DFT results

MnFeNi2Pt4 in I4/mmm; PET-OMat-S (machine-learned potential); bulk modulus 146 GPa
Si3AsP2, two-dimensional crystal; PBE+D3(BJ) (remark: doubtful: it includes the strain energy of another functional's geometry); formation energy -0.04 eV per atom
L10 NiPd; PBE; volume 13.2 Å³ per atom
Ga3PAs2 in Imm2, (100)-oriented surface, film thickness 8.0 Å; PET-MAD-S 1.6 (machine-learned potential); surface energy 0.73 J/m²
ZrCoH3 in Cmcm; PET-OMat-S (machine-learned potential); formation energy -0.43 eV per atom
LaPt2GeSi, (010)-oriented slab, ~11 Å thick ({100} of the parent tetragonal lattice), outermost La replaced by Lu; PBEsol; density of states within about 0.2 eV of the Fermi level 0.504 states/eV per atom
alpha-cristobalite SiO2 in P41212, neutral O vacancy, 24-atom cell; PBE; mean outward shift of the defect site's first shell of neighbours -0.299 Å
antifluorite diiridium phosphide, (111)-oriented surface, film thickness 19.4 Å; LDA; work function 5.33 eV
Mg6SeS2Te3 in P-62m; PET-OMAD-S (machine-learned potential); volume 22.1 Å³ per atom
HfSnSe4 in P-3m1, I dopant on a Se site (next to 3 Hf), 1-in-16 replacement; PBE+D3(BJ); substitution energy 0.13 eV
AuPdSn2 in P-3m1, (11-20)-oriented surface, film thickness 6.3 Å; PBE; surface energy 0.75 J/m²
MoSeTe in P-3m1, sheet, 1 layer; HSE06@PBE (remark: doubtful); electron affinity 3.78 eV
Ti2PtNiSi2 in Pmn2_1, neutral Ni antisite on the Si site (next to 1 Ni, 3 Pt and 5 Ti), 24-site supercell; SCAN; density of states within about 0.4 eV of the Fermi level 0.580 states/eV per atom
PtZnSn2 in P-3m1, (10-10) surface, 15.2 Å film; PBE; theoretical band gap 0.00 eV
CaMnZn2 in P4/nmm, (100)-oriented surface, film thickness 4.0 Å; LDA; work function 1.97 eV
CdZnSe2 in P3m1, (11-20) surface, 8.4 Å film; PBE; mean distance to the nearest neighbour 2.490 Å; distance between the film's outermost nuclei 6.985 Å; shortest distance between two atoms 2.408 Å
YSc2InN4 in I4/mmm, (100)-oriented surface, film thickness 7.0 Å; PET-OMAD-S (machine-learned potential); surface energy 1.05 J/m²
WSi2 in Fmmm; PBE; volume 13.7 Å³ per atom [experiment: WSi2 (I4/mmm): volume 13.48 Å³/atom (diffraction)]
Ge2SiC in P3m1, Mn dopant on a Si site (next to 4 C), 1-in-8 replacement; rSCAN; density of states within about 0.4 eV of the Fermi level 0.132 states/eV per atom; spin polarisation near the Fermi level 25.64 %; net spin moment of the cell 4.696 μB; largest spin moment on one atom 4.010 μB
WMoS3Se in P3m1, neutral Se antisite on the Mo site, 24-atom supercell, referenced to the pure elements; LDA (remark: doubtful: it includes the strain energy of another functional's geometry); formation energy 5.84 eV
Hf2TeSeS2, two-dimensional crystal; PBE; ionization potential 5.40 eV
I-Cu2WS4 in I-42m, sheet, 2 layers; r2SCAN+rVV10; electron affinity 4.16 eV
Sn2Ge3Si3 in Cm; SevenNet-l3i5 (machine-learned potential); bulk modulus 61 GPa
LaTa3O9 in C2/m; r²SCAN (remark: doubtful: it includes the strain energy of another functional's geometry); formation energy -3.33 eV per atom
FeNiB2 in Amm2, (010)-oriented surface, film thickness 8.8 Å; PBE; net magnetic moment 0.33 μB per atom
Ti2WGe6 in C222; r²SCAN; formation energy -0.23 eV per atom
GaAlP2 in R3m, (11-20)-oriented surface, film thickness 3.9 Å; PBEsol; electron affinity 3.83 eV
HfNbAlC in P-3m1, (10-10)-oriented surface, film thickness 8.3 Å; r²SCAN; work function 4.01 eV
L12 PdAu3 in Pm-3m, (111)-oriented surface, film thickness 4.7 Å; PBE; work function 5.50 eV
IrCo2NiSi4 in Pm, Fe substituting for Co (site 1 of 2), 1 in 8; PBEsol; lattice constant a 5.343 Å; lattice constant b 3.025 Å; lattice constant c 5.991 Å; mean distance from the doped site to its 6 nearest neighbours 2.279 Å; change in volume per atom -0.514 %
CaMgS2 in R-3m; PBEsol; theoretical widest gap near the Fermi level 2.550 eV; theoretical gap between filled and empty levels 2.550 eV
Zr2Ga in I4/mcm, (101)-oriented surface, film thickness 8.4 Å; PBEsol; mean distance to the nearest neighbour 2.768 Å; distance between the film's outermost nuclei 6.693 Å; shortest distance between two atoms 2.660 Å